PBE+D3(BJ) run on 2H-TaS₂ (P6₃/mmc) finished: formation energy = -1.17 eV per atom; vs experiment: formation enthalpy = -354 kJ/mol (powder, Kubaschewski's thermochemical tables)
r2SCAN run on Be2Zn3S4Se (R3m), neutral Se-on-S antisite (site 2 of 4), 40-atom cell, from the pure elements finished: formation energy = 0.60 eV